{"formula": "V2IrPd", "sg": "P4/mmm", "xc": "DFT (r2SCAN)", "cell volume per atom [A^3/atom]": 14}
{"formula": "C4H5BK2O7", "sg": "P212121", "xc": "r2SCAN+rVV10", "cell volume per atom [A^3/atom]": 11, "measured": "volume = 11.74 Å³/atom (296 K, diffraction)"}
{"formula": "Ba3Fe2ZrO9", "sg": "P-3m1", "xc": "r2SCAN+U", "cell volume per atom [A^3/atom]": 13}
{"formula": "Cu2Ag3Au4", "sg": "C2/m", "xc": "DFT (r2SCAN)", "cell volume per atom [A^3/atom]": 16}
{"formula": "La3Cu2Zn2Si4", "sg": "Immm", "xc": "DFT (r2SCAN)", "cell volume per atom [A^3/atom]": 20}
{"formula": "Sc3CS2", "sg": "C2/m", "xc": "DFT (r2SCAN)", "cell volume per atom [A^3/atom]": 16}
{"formula": "K5CmMo4O16", "sg": "P2/m", "xc": "DFT (r2SCAN)", "cell volume per atom [A^3/atom]": 17}
{"formula": "CaLa2Y2", "sg": "P4/mbm", "xc": "DFT (r2SCAN)", "cell volume per atom [A^3/atom]": 37}
{"formula": "EuB2Se4", "sg": "I422", "xc": "DFT (r2SCAN)", "cell volume per atom [A^3/atom]": 22}
{"formula": "Ba2Pd6SiP", "sg": "R-3m", "xc": "DFT (r2SCAN)", "cell volume per atom [A^3/atom]": 21}
{"formula": "Y3Ir2Ga", "sg": "P4/mmm", "xc": "DFT (r2SCAN)", "cell volume per atom [A^3/atom]": 21}
{"formula": "Ca7Cu3", "sg": "P63mc", "xc": "DFT (r2SCAN)", "cell volume per atom [A^3/atom]": 31}
{"formula": "BaAu4Bi", "sg": "F-43m", "xc": "DFT (r2SCAN)", "cell volume per atom [A^3/atom]": 23}
{"formula": "La2Pt3Zn5", "sg": "Ibam", "xc": "DFT (r2SCAN)", "cell volume per atom [A^3/atom]": 19}
{"formula": "Mg2PtNpO8", "sg": "Cmmm", "xc": "DFT (r2SCAN)", "cell volume per atom [A^3/atom]": 12}
{"formula": "Zr2ZnGa9", "sg": "P4/mmm", "xc": "DFT (r2SCAN)", "cell volume per atom [A^3/atom]": 17}
{"formula": "C15H10Cl2N4O2", "sg": "P-1", "xc": "r2SCAN+rVV10", "cell volume per atom [A^3/atom]": 11}
{"formula": "Li4AgPu3S8", "sg": "R-3m", "xc": "DFT (r2SCAN)", "cell volume per atom [A^3/atom]": 20}
{"formula": "Hf2Mn3Ge", "sg": "P63/mmc", "xc": "DFT (r2SCAN)", "cell volume per atom [A^3/atom]": 16}
{"formula": "Ti4SiC2S", "sg": "P-6m2", "xc": "DFT (r2SCAN)", "cell volume per atom [A^3/atom]": 13}
{"formula": "Hf3Zn5", "sg": "Cmcm", "xc": "DFT (r2SCAN)", "cell volume per atom [A^3/atom]": 17}
{"formula": "Pd14ZnAl", "sg": "P4/mmm", "xc": "DFT (r2SCAN)", "cell volume per atom [A^3/atom]": 15}
{"formula": "Li5PSe4F2", "sg": "Amm2", "xc": "DFT (r2SCAN)", "cell volume per atom [A^3/atom]": 18}
{"formula": "K3Ac3US8", "sg": "R-3m", "xc": "r2SCAN+rVV10", "cell volume per atom [A^3/atom]": 32}
{"formula": "Cs3NdBi2Te6", "sg": "C2/m", "xc": "r2SCAN+rVV10", "cell volume per atom [A^3/atom]": 41}
{"formula": "K3NpBr6", "sg": "P21/c", "xc": "r2SCAN+rVV10", "cell volume per atom [A^3/atom]": 36}
{"formula": "Y2FeIn8", "sg": "P4/mmm", "xc": "DFT (r2SCAN)", "cell volume per atom [A^3/atom]": 23}
{"formula": "Ba8PdAg2", "sg": "C2/m", "xc": "DFT (r2SCAN)", "cell volume per atom [A^3/atom]": 51}
{"formula": "BaLaCoO4", "sg": "Cm", "xc": "r2SCAN+U", "cell volume per atom [A^3/atom]": 14}
{"formula": "AmTe2O5Br", "sg": "I4/mmm", "xc": "r2SCAN+rVV10", "cell volume per atom [A^3/atom]": 15}
{"formula": "LaZnSi", "sg": "Pmmm", "xc": "DFT (r2SCAN)", "cell volume per atom [A^3/atom]": 22}
{"formula": "TmAu4", "sg": "I4/m", "xc": "DFT (r2SCAN)", "cell volume per atom [A^3/atom]": 19}